{"compound": "La2SbO2(101) surface", "space_group": "I4/mmm", "system": "7.7 Å thin film", "method": "DFT (PBEsol)", "calculated band gap Eg [eV]": 0.0, "lab value": "La2SbO2 (anti-ThCr2Si2 type tetragonal, I4/mmm): band gap 0.17 eV (film, optical absorption)"}
{"compound": "Ti2Ga(001) surface", "space_group": "Cmcm", "system": "9.1 Å thin film", "method": "DFT (r2SCAN)", "work function Φ [eV]": 4.4}